MgTiCuGa in Pmmm | HSE06 | calculated band gap E_g 0.00 eV
W₂C in Pnma | GAM | formation energy per atom 0.30 eV per atom; vs expt.: W2C (hexagonal): formation enthalpy -26.4 kJ/mol (298 K)
GaAl₂B₂Sb₅ in R3m, R3m atomic arrangement with 40% mixed pairs | r2SCAN | mean density of states in a window of roughly ±0.4 eV centred on E_F 0.043 states/eV per atom | relative energy taking the R3m atomic ordering with 20% unlike-species pairs as zero 5.723 meV/atom
Mg₄S₂SeTe in P4/mmm | PBEsol | median optical excitation energy 5.432 eV
Ti₂HfVN₄ in R3m, biaxial ε_∥ = -3%, (0001) plane | PBEsol | mean density of states in a window of roughly ±0.2 eV centred on E_F 0.465 states/eV per atom | E_strain 29.73 meV/atom | mean in-plane stress σ_∥ (positive = tensile) -16.89 GPa
C₅H₅F₃Zr in P2₁/m, at 1.5 GPa | M06-2X | calculated band gap E_g 8.13 eV
Nb₂TaMo in Fm3̄m, at the lattice parameters of Nb₂WMo | LDA+SOC | mean density of states in a window of roughly ±0.2 eV centred on E_F 1.011 states/eV per atom | mean magnitude of the group velocity on the Fermi surface 6.107 10⁵ m/s
Pb₄SSe₂Te in Cccm | HSE06 | calculated band gap E_g 0.64 eV
27H-SiC in P3m1, +0.5% [112̄0] uniaxial strain | DD-RSH-CAM | calculated lowest direct bandgap 4.272 eV; vs expt.: unstrained SiC (3C, F-43m): smallest direct gap 6.0 eV (298 K)
BaLa₂O₄ in Cmcm, -0.75% [100] uniaxial strain | PET-MAD-S 1.6 (machine-learned potential) | volume per atom 18.2 Å³ per atom
HfTaSnTe₆ in P3m1, -3% [11̄00] uniaxial strain | rev-vdW-DF2 | calculated band gap E_g 0.00 eV
MgAuF5 in P-1 | r2SCAN | lowest optical phonon frequency at Γ (imaginary shown as negative) 130.8 cm⁻¹
K₂PdSe₂ in Cmc2₁, at the lattice parameters of K₂PdS₂ | PBEsol (remark: doubtful) | optical reflectance for 589 nm light 33.84 % | extinction coefficient at 589 nm 0.975
NiS₂ in P3̄m1 | vdW-DF-cx | calculated band gap E_g 0.00 eV; vs expt.: NiS2 (vaesite, Pa-3): band gap 0.27 eV (300 K, approximate value)
In4Sn3 in R-3m | PET-OMat-S (machine-learned potential) (remark: doubtful: it relaxed to a cell whose proportions differ from the given one's by over 8%) | stiffness matrix element C11 51.17 GPa | stiffness matrix element C12 30.97 GPa | stiffness matrix element C13 24.17 GPa | stiffness matrix element C33 34.79 GPa | stiffness matrix element C44 21.42 GPa
Pb₂CGe in R3m, +1.5% [0001] uniaxial strain | PBEsol | mean density of states in a window of roughly ±0.2 eV centred on E_F 0.272 states/eV per atom | mean magnitude of the group velocity on the Fermi surface 5.812 10⁵ m/s | E_strain 1.543 meV/atom | axial stress under uniaxial loading (tensile positive) 1.148 GPa
PtPd2NiGe4 in Pm | r2SCAN | mean density of states in a window of roughly ±0.2 eV centred on E_F 0.284 states/eV per atom
Nb₂GaC MAX phase, +0.5% [0001] uniaxial strain | r2SCAN | average Poisson strain -0.172 %
Sb in R3̄m | rev-vdW-DF2 | volume per atom 32.6 Å³ per atom; vs expt.: Sb (Pm-3m): volume 31.55 Å³/atom (diffraction)
LiNi₂Al in P4/mmm | r2SCAN | mean density of states in a window of roughly ±0.2 eV centred on E_F 0.401 states/eV per atom | mean magnitude of the group velocity on the Fermi surface 4.794 10⁵ m/s
LiScRhPt in F4̄3m | PET-MAD-S 1.6 (machine-learned potential) | B_0 120 GPa
Au6Si in R-3 | HISS | calculated band gap E_g 0.00 eV
CoCrSb in Pnma | HSE06 (remark: doubtful: it relaxed to a cell whose proportions differ from the given one's by over 8%) | calculated band gap E_g 0.00 eV
CoPt₆Cu₅ in Immm | r2SCAN | mean density of states in a window of roughly ±0.4 eV centred on E_F 0.770 states/eV per atom | spin polarization P close to the Fermi level -13.22 % | largest on-site spin moment 2.246 μB